Computed values

formula  space group  system  method  E_f [eV atom⁻¹]  experiment
monoclinic Be2Ge2AsP3  C2  -  r2SCAN+rVV10  -0.31  -
trigonal CoPaAs  P3m1  -  r²SCAN  -0.82  -
2H-silver aluminium oxide  -  -  r2SCANh  -2.19  -
trigonal zirconium(IV) molybdate  P-3m1  -  rev-vdW-DF2  -2.47  -
tetragonal CuGd2  I4/mmm  -  r²SCAN  -0.11  -
tetragonal RaSe2S  P-42_1m  -  r2SCAN+rVV10  -1.18  -
orthorhombic W12In11BiO48  Cmmm  -  r2SCAN+U  -2.05  -
tetragonal PbTi8  I4/mmm  -  r²SCAN  -0.04  -
triclinic V4Nb4BiBa7O24  P1  -  HSE  -2.85  -
monoclinic Fe2O5P  C2/c  -  r2SCAN+U  -2.08  -
NaCl-type scandium monoantimonide  -  -  r²SCAN  -1.12  formation enthalpy -224 kJ/mol (298 K, direct synthesis calorimetry)
rutile HfO2  P42/mnm  -  B3LYP  -3.80  HfO2 (phase not stated): formation enthalpy -271.5 kcal/mol, or -3.924 eV/atom (298 K)
hexagonal Nb4NiSe8  P6_3/mmc  -  r2SCAN+rVV10  -0.97  -
elpasolite-type N2H8NaInF6  -  -  r²SCAN  -1.60  -
orthorhombic ZnMn2N  Cmcm  -  r²SCAN  -0.39  -
tetragonal AlIn3As4  I-42m  -  r2SCAN+rVV10  -0.42  -
cubic GaIn3P4  P-43m  -  r2SCAN+rVV10  -0.38  -
orthorhombic Sr3Li4P4  Immm  -  r²SCAN  -1.09  -
Ba6BiP3  P21/m  -  HSE  -1.15  -
Nb3Se2  I4/mmm  -  rev-vdW-DF2  -0.62  -
tetragonal MoSn7Zn8Cu16S32  I-4  -  r²SCAN  -0.57  -
hexagonal In4Pt3Sr2  P-62m  -  r²SCAN  -0.82  -
trigonal SnCaTeO6  P312  -  HSE  -1.79  -
Mg32BC15  Im-3m  -  r2SCANh  0.19  -
Ga16Al16BiAs31  Fmm2  -  r2SCANh  -0.54  -
InSb  P4/nmm  -  r2SCAN+rVV10  -0.03  InSb (F-43m): formation enthalpy -31.13 kJ/mol (298 K)
rhombohedral Au3K2CsSb2  R-3m  -  r2SCAN+rVV10  -0.54  -
CuAu-type GaInP2  -  -  HSE  -0.40  -
YbMo6S8  R-3  -  r²SCAN  -1.04  -
PrPd3S4  Pm-3n  -  r²SCAN  -1.06  -
tetragonal Cr3B2  P4/mbm  -  r²SCAN  -0.30  -
Ta27CN27  Amm2  no spin  r²SCAN  -1.15  -